How well do first-principles methods describe BaZnOS (Cmcm)?

### Band gap
| source | value | notes |
|---|---|---|
| r2SCANh | 3.35 eV | calculated |
| PBE | 2.29 eV | calculated |
| HSE06+D3 | 3.31 eV | calculated |
| GW (G₀W₀@r2SCAN) | 3.98 eV | calculated |
| TPSS | 2.39 eV | calculated |
| PBEsol | 2.14 eV | calculated |
| vdW-DF3-opt2 | 2.26 eV | calculated |
| HSE06@PBE | 3.43 eV | calculated |
| r2SCAN | 2.69 eV | calculated |
| HSE06 | 3.41 eV | calculated |
| G₀W₀@r2SCAN, on the r2SCAN structure | 3.98 eV | calculated |
| DD-r2SCANH with spin-orbit coupling | 4.05 eV | calculated |
| PBE0@PBE | 4.16 eV | calculated |
| LDA | 2.05 eV | calculated |
| measured | 3.9 eV | optical gap, give or take 0.3, at an unstated temperature, by diffuse-reflectance spectroscopy |

### Volume
| source | value | notes |
|---|---|---|
| revPBE | 20.58 Å³/atom | calculated |
| SCAN | 19.42 Å³/atom | calculated |
| BLYP | 21.09 Å³/atom | calculated |
| r2SCAN | 19.53 Å³/atom | calculated |
| r2SCAN+D3(BJ)-ATM | 19.28 Å³/atom | calculated |
| PBEsol | 18.89 Å³/atom | calculated |
| PBEsol+U | 18.94 Å³/atom | calculated |
| AM05 | 19.1 Å³/atom | calculated |
| HSE06 | 19.59 Å³/atom | calculated |
| vdW-DF-cx | 18.99 Å³/atom | calculated |
| PBE0 | 19.56 Å³/atom | calculated |
| PBE | 19.94 Å³/atom | calculated |
| LDA | 18.45 Å³/atom | calculated |
| vdW-DF2 | 21.27 Å³/atom | calculated |
| measured | 19.47 Å³/atom | 240 K, diffraction |